First-principles data

According to LDA, trigonal In₅YN₆ in P3̄m1, #164 has a formation energy of -0.6 eV atom⁻¹.

As measured, unstrained NaNO2 (Imm2) has an optical gap of 3.22 eV (77 K, optical absorption onset). At the HSE06@PBE level, ferroelectric NaNO₂ (-1.6% [001] uniaxial strain) shows a calculated bandgap of 4.4 eV.

At the PBE level, ScAlO3 in C2/m (on the lattice of ScGaO3) shows an electron band mass of 1.44 m_e.

At the MACE-MPA-0 (machine-learned potential) level, Pb2PTaO6 in Amm2 shows a volume of 15 Å³ per atom.

At the PBE level, monoclinic HgCd₃Se₄ in Pm, #6 shows a mean Se-site bond distance (CN = 4) of 2.694 Å.

According to PBEsol, HfTiO4 in C2/m has a calculated smallest valence-to-conduction band gap at the same k-point of 3.434 eV.

According to r2SCAN, a two-dimensional (2D) nanosheet of GeP (isotropic in-plane strain of +0.5%) has an average nearest-neighbor distance of 2.343 Å, a thickness between the outermost atoms of 4.872 Å, a shortest P–neighbor distance in the first coordination shell of 2.334 Å and a maximum distance from P to its first-shell neighbors of 2.376 Å.

At the PBEsol level, tetragonal ScNaTe₂ in I4/mcm, #140 (at 1 GPa) shows a calculated smallest valence-to-conduction band gap at the same k-point of 0.668 eV.

According to LDA, orthorhombic MoW in Cmmm, #65 has a density of electronic states g(E) within roughly 0.2 eV on either side of the Fermi level of 0.536 states/eV per atom, a mean magnitude of the group velocity on the Fermi surface of 8.130 10⁵ m/s and a ΔE (vs. Cmm2 phase) of -2.95 meV per atom.

According to r2SCAN, orthorhombic Si₃GeSn₂ in Imm2, #44 (under biaxial strain of -2% in the (001) plane) has a volume of 24 Å³ per atom.

At the PBEsol level, cubic SnSrO₃ in Pm3̄m, #221 (remark: doubtful) shows a directionally averaged hole effective mass (harmonic mean) of 0.972 m_e.

According to PBE, rhombohedral Mn₂BiScO₆ in R3, #146 has a volume of 12 Å³ per atom.

According to LDA, TlCaF3 in Pm-3m has a Poisson's ratio (Voigt–Reuss–Hill average) of 0.323, a longitudinal sound speed in the polycrystalline material of 4.153 km s⁻¹, a speed of sound (shear waves, polycrystal) of 2.123 km s⁻¹ and a Debye temperature from elastic constants of 278.6 K.

Experimentally, unstrained NbKO3 (cubic, Pm-3m) has a highest zone-centre phonon of 815 cm⁻¹ (1180 K, LO3 mode, IR reflectance). At the PBE level, cubic perovskite NbKO₃ (+3% biaxial strain parallel to (001), zero out-of-plane strain) (remark: without LO-TO splitting) shows a maximum zone-center phonon frequency (no LO-TO splitting) of 445 1/cm.

At the SevenNet-l3i5 (machine-learned potential) level, cubic InBTeF₄ in F4̄3m, #216 shows a min. optical phonon freq. at Γ (imag. as negative) of -34.63 1/cm.

At the PBE level, orthorhombic VTiW₂O₈ in Pmmm, #47 (remark: doubtful) shows a lattice parameter a of 2.825 Å, a lattice constant b of 6.696 Å, a cell parameter along the c axis of 6.894 Å, a mass per unit volume of 7.570 g/cc, an average nearest-neighbor distance of 1.975 Å and a shortest Ti–neighbor distance in the first coordination shell of 1.976 Å.

According to PET-MAD-S 1.6 (machine-learned potential), monoclinic Sn₂Te₂SeS in Pm, #6 has a G_Hill of 10.46 GPa, an E_Hill of 27.11 GPa, a Poisson's ratio (Voigt–Reuss–Hill average) of 0.296, a longitudinal sound speed in the polycrystalline material of 2.528 km s⁻¹, a speed of sound (shear waves, polycrystal) of 1.361 km s⁻¹ and a Debye temperature from elastic constants of 146.3 K.

According to revTPSS, tetragonal ZnPdMn₂ in P4/mmm, #123 (keeping the Mn₂AuZn lattice) has a density of electronic states g(E) within roughly 0.2 eV on either side of the Fermi level of 0.539 states/eV per atom, a mean magnitude of the group velocity on the Fermi surface of 5.617 10⁵ m/s, a spin polarization ratio near the Fermi energy of -35.87 % and a max. atomic spin moment ms of 3.816 μ_B.

At the PBEsol level, RuNbO4 in Cmmm (on the lattice of VNbO4) shows a magnetic moment per atom of 0.1 Bohr magnetons per atom.

At the PBE+U level, Cr3AsO7 in R3m shows a magnetic moment per atom of 0.8 Bohr magnetons per atom.

When NbN (P63/mmc) is measured, the volume is 10.55 Å³/atom (diffraction). According to r2SCAN, anti-NiAs-type NbN (initially P63/mmc, polymorph 2) has a volume of 11 Å³ per atom.

At the PBEsol level, Au2CuSn3 in C2/m (+2% uniaxial strain along [010]) shows a density of electronic states g(E) within roughly 0.4 eV on either side of the Fermi level of 0.354 states/eV per atom and a uniaxial tensile stress (negative in compression) of 0.985 GPa.

According to PBEsol, monoclinic Ga₂O₃ in C2/c, #15 (keeping the Al₂O₃ lattice) has an average nearest-neighbor distance of 1.848 Å and a mean Ga-site bond distance (CN = 5) of 1.902 Å.

According to r2SCAN, rhombohedral ZrFe₂PbO₆ in R3, #146 has a calculated bandgap of 1.5 eV.

In the lab, Sn6SiO8 (P63mc) shows a volume of 18.77 Å³/atom (diffraction). According to PBEsol, hexagonal Sn₆SiO₈ in P6₃mc, #186 has a volume of 18 Å³ per atom.

At the MACE-MPA-0 (machine-learned potential) level, trigonal SnSiC₂ in P3m1, #156 shows a G_Hill of 83.46 GPa, an E_Hill of 213.6 GPa, a second-order elastic constant C11 of 275.8 GPa, a second-order elastic constant C12 of 102.5 GPa, a second-order elastic constant C13 of 87.34 GPa and a second-order elastic constant C33 of 352.7 GPa.

At the MACE-MPA-0 (machine-learned potential) level, monoclinic Ni₄Pt₃Fe₅ in Pm, #6 (under biaxial strain of +1.2% in the (001) plane) shows a volume of 13 Å³ per atom.

According to SCAN, monoclinic Ni₃CoHf₆Si₆ in Cm, #8 has a density of electronic states g(E) within roughly 0.4 eV on either side of the Fermi level of 0.497 states/eV per atom.

According to PBEsol, trigonal GaAlCu₂O₄ in P3̄m1, #164 has a volume of 10 Å³ per atom.

At the PBEsol level, Zr3Ga2 in P4/mbm (+0.75% biaxial strain in the (001) plane) shows a relative change in the (001) interplanar spacing of -1.115 %.

At the HSE06 level, trigonal ZrTiS₄ in P3m1, #156 (+1.5% [112̄0] uniaxial strain, lateral dimensions fixed) shows a calculated smallest valence-to-conduction band gap at the same k-point of 1.116 eV.

According to PBE+D4, orthorhombic AuO₂ in Cmcm, #63 (+0.8% [100] uniaxial strain) has a density of electronic states g(E) within roughly 0.2 eV on either side of the Fermi level of 0.772 states/eV per atom.